Calculated properties

| formula | symmetry | system | theory | remark | top optical phonon [cm⁻¹] | measured |
|---|---|---|---|---|---|---|
| IrCu3 | Pmmm, orthorhombic | - | PBEsol | without LO-TO splitting | 241 | - |
| Ta2GaB | R3m, rhombohedral | - | HSE06 | without LO-TO splitting | 720 | - |
| Cd2SnSSe2 | P3m1, trigonal | - | r2SCAN | without LO-TO splitting | 223 | - |
| tetragonal BaPbO3 | I4/mcm | - | MACE-MPA-0 (machine-learned potential) | without LO-TO splitting | 600 | - |
| orthorhombic BeSiN2 | Pna21, orthorhombic | ε_biax = +1.6% in the (001) plane, all other strains zero | r2SCAN | without LO-TO splitting | 925 | - |
| Cs2NbOF5 | I4mm, tetragonal | - | r2SCAN | without LO-TO splitting | 891 | - |
| Mo3Te5Se | R3 | - | rVV10 | without LO-TO splitting | 284 | - |
| 1T-PdSe2 | P-3m1 | - | BEEF-vdW | without LO-TO splitting | 212 | PdSe2 (orthorhombic puckered pentagonal layered, Pbca): highest zone-centre phonon = 271.5 cm⁻¹ (300 K, Raman) |